Simulation summary

Ga4SeS3 (space group Cm) was studied in PBE+D3(BJ) (remark: without LO-TO splitting), where its top zone-centre optical mode equals 361 cm^-1.
Within MACE-MPA-0 (machine-learned potential), PdNi (space group C2/m) is found to have a volume per atom of 13.3 Å³/atom.
Within PBE, the (100) surface of orthorhombic Nb2O5 (space group No. 59) (9.5 Å slab) (remark: doubtful: it includes the strain energy of another functional's geometry) is found to have a surface energy γ of 0.72 J m⁻².
Within WC, the (110) surface of stishovite (SiO2) (space group P42/mnm) (14.8 Å film) (remark: doubtful: it includes the strain energy of another functional's geometry) is found to have a surface energy γ of 1.33 J m⁻². Experimentally, SiO2 (amorphous) has a mean surface energy of 0.27 J/m² (surface enthalpy).
monoclinic FeTaO4 (space group No. 14) was studied in PBEsol (remark: not the ground state), where its total magnetic moment per atom equals 0.81 μB per atom.
Within r2SCAN, triclinic Si3GeN4O2 (space group No. 1) is found to have an effective mass of electrons of 0.49 m_0.
Within r2SCAN, trigonal NbSiC2 (space group No. 156) is found to have a DOS within ~0.4 eV of E_F of 0.309 states/eV per atom.
orthorhombic ZrV2C3 (space group No. 71) was studied in PBEsol, where its DOS within ~0.4 eV of E_F equals 0.482 states/eV per atom, its highest zone-center phonon frequency of the computed cell equals 723.7 cm^-1, its orientationally averaged unscreened plasma frequency equals 4.634 eV, its directionally averaged resistivity–mean free path product equals 10.43 10⁻¹⁶ Ω m² and its mixing energy relative to ZrC and VC in the Fm-3m structure equals 147.1 meV/atom.
A V(O)^0 center (next to 1 W) in tetragonal Pb2MoWO8 (space group No. 82) (supercell size: 24 atoms) was studied in PBEsol, where its mean outward relaxation of the nearest neighbours around the defect equals -0.168 angstrom and its max. displacement of host atoms equals 0.664 angstrom.
Within EAM (force field), the (100) surface of WMo3 (space group C2/m) (4.4 Å film) is found to have a surface energy γ of 2.29 J m⁻².
Within MACE-MPA-0 (machine-learned potential), rhombohedral Hf8C5 (space group No. 166) is found to have a bulk modulus B_0 of 187 GPa.
Within PBEsol, a free-standing 2D crystal of Zr3Te4S2 is found to have a WF of 5.03 eV.
delta-WN (space group P-6m2) was studied in LDA, where its volume per atom equals 9.9 Å³/atom. Measurements on WN (P-6m2) find a volume of 10.23 Å³/atom (diffraction).
Within r2SCAN, a free-standing 2D crystal of rhombohedral GeCr2SiSe6 (space group No. 146) (1 ML) is found to have a maximum local spin moment of 3.203 μ_B.
Within GLLB-SC, a sheet of BN (space group Fmm2) (2 layers) is found to have a calculated energy band gap of 7.00 eV. Experiment gives BN (hexagonal, P63/mmc) a band gap of 5.9 eV (monolayer, 298 K, approximate value).
Within HSE06, a V(O)^0 center (next to 1 Al and 2 Sc) in monoclinic ScAl3O6 (space group No. 8) (supercell size: 30 atoms) is found to have a calculated electronic gap between occupied and empty levels of 2.445 eV.
Within r²SCAN+rVV10, the (001) surface of monoclinic Pt2GeSi (space group No. 14) (11.0 Å slab) is found to have a DOS within ~0.2 eV of E_F of 0.325 states/eV per atom.
The (010) surface of monoclinic MnPd4Zn (space group No. 11) (6.2 Å slab) was studied in LDA (remark: not the ground state), where its total magnetic moment per atom equals 0.80 μB per atom.
The (110) surface of NaCl-type CaTe (11.1 Å slab) was studied in LDA, where its calculated energy band gap equals 1.23 eV. Measurements on bulk CaTe (Fm-3m) find an optical gap of 4.1 eV.
hexagonal CdZn (space group No. 187) was studied in PBEsol, where its calculated energy band gap equals 0.00 eV.
Within PBE0@PBE, the (001) surface of tetragonal KO4I (space group No. 88) (6.5 Å slab) is found to have a calculated energy band gap of 5.49 eV.
Within MACE-MPA-0+D3(BJ) (machine-learned potential), a Cl(i)^0 center in orthorhombic Na2CdCl4 (space group No. 55) (28-atom supercell, referenced to the pure elements) (remark: doubtful) is found to have an E_f of 0.31 eV.
A V(Zn)^0 center in rhombohedral ZnGeN2 (space group No. 166) (supercell size: 28 atoms) was studied in PBEsol (remark: doubtful: the moment doesn't fit the electron count, so bands are partly filled on this k-mesh), where its total magnetic moment per cell equals 0.658 μ_B and its maximum local spin moment equals 0.040 μ_B.
A C(i)^0 center in orthorhombic Nb2MoN3 (space group No. 63) (36-atom supercell, referenced to the pure elements) was studied in PBEsol (remark: doubtful: it includes the strain energy of another functional's geometry), where its E_f equals 4.37 eV.
Within LDA, monoclinic ScAlTaNbO8 (space group No. 3) (remark: doubtful: it includes the strain energy of another functional's geometry) is found to have a heat of formation of -3.38 eV/atom.
Within r2SCAN, a N(O) center (next to 2 Ge and 1 Si) in orthorhombic GeSiO4 (space group No. 65) (substitution level 1/16) (remark: doubtful) is found to have a maximum local spin moment of 0.604 μ_B.
A free-standing 2D crystal of trigonal Ge2Sb2Se5 (space group No. 164) (2-layer slab) was studied in rev-vdW-DF2, where its cleavage energy equals 0.31 J m⁻².
Within PBE, the (110) surface of Ti2GaAl (space group Pmmm) (6.9 Å film) (remark: doubtful: it includes the strain energy of another functional's geometry) is found to have a surface energy γ of 1.61 J m⁻².
Within PBE, the (11-20) surface of Ti (space group P6/mmm) (4.5 Å film) is found to have a DOS within ~0.2 eV of E_F of 2.245 states/eV per atom.
The (110) surface of tetragonal LaVO4 (7.9 Å slab) was studied in LDA, where its valence band maximum below the vacuum level equals 7.32 eV.
The (100) surface of tetragonal CaNiGeH (space group No. 129) (7.9 Å slab) was studied in MS2, where its WF equals 3.27 eV.
Within SevenNet-l3i5 (machine-learned potential), tetragonal Co2PtPdSi2 (space group No. 115) is found to have a C44 of 44.66 GPa and a VRH Poisson's ratio of 0.361.